Simulation summary

Crystal & Symmetry & Case & Functional & Remark & Result & experiment \\
\hline
orthorhombic Al₄CO₄ (aluminum tetraoxycarbide) & No. 36 & shear strain of +2.25% between the [010] and [100] directions & DD-RSH-CAM & - & optical absorption threshold at 10 per micron 7.290 eV; reflectivity at 589 nm 6.467 %; index of refraction at 589 nm 1.682; extinction coefficient at 589 nm 0.000; index of refraction at 193 nm 1.939; extinction coefficient at 193 nm 0.000 & unstrained Al4CO4 (orthorhombic): refractive index 1.985 (at 589 nm, least principal value) \\
tetragonal Lu₂ScInN & No. 123 & - & PET-OMat-S (machine-learned potential) & without LO-TO splitting & highest Γ-point phonon frequency 429 1/cm & - \\
SrNbNO2 & Ima2 & at 15 GPa & revM06 & - & calculated direct band gap 4.157 eV & SrNbNO2 (alloy, I4/mcm) at ambient pressure: band gap 1.9 eV (optical absorption edge) \\
cubic Be₄RuGe & No. 216 & - & SCAN & - & mean atomic volume 10 Å^3/atom & - \\
LiBa4TaNb2O12 & I4/mmm & on the lattice of LiSr4TaNb2O12 & MN15 & - & calculated energy band gap 5.9 eV & - \\
monoclinic Sn₂GeCdSe₄ & No. 6 & in the Sn₂GeZnSe₄ lattice & r²SCAN0 & - & calculated direct band gap 0.618 eV & - \\
CsCl-type lead(II) selenide & - & under an applied pressure of 2 GPa & SevenNet-l3i5 (machine-learned potential) & - & mean atomic volume 26 Å^3/atom & PbSe (Fm-3m) at ambient pressure: volume 28.67 Å³/atom (298 K, diffraction) \\
monoclinic CdHg₂S₃ & No. 9 & - & Stillinger-Weber (force field) & - & lowest zone-center optical phonon frequency (negative if imaginary) 63.83 1/cm & - \\
delafossite ScCuO₂ & No. 166 & ε_biax = +4.5% in the (0001) plane & GW (G0W0@r²SCAN) & - & calculated energy band gap 3.4 eV & unstrained ScCuO2 (3-layer polytype, R-3m): optical gap 3.88 eV (powder, UV-vis absorption spectra) \\
Y2GaAl4Si & Amm2 & +0.75% biaxial strain in the (001) plane & DFT-r2SCAN & - & longest Al bond length in the first coordination shell 3.456 Å; strain along the (001) plane normal -0.816 % & - \\
cubic Mn₃Si (trimanganese silicide) & No. 223 & under an applied pressure of 8 GPa & HISS & doubtful & mean atomic volume 15 Å^3/atom & Mn3Si (Fm-3m) at ambient pressure: volume 11.67 Å³/atom (diffraction) \\
monoclinic WPt₂Se₃Te₃ & No. 8 & under an applied pressure of 4 GPa & DFT-r2SCAN & - & DOS near EF (about ±0.2 eV) 0.589 states/eV per atom & - \\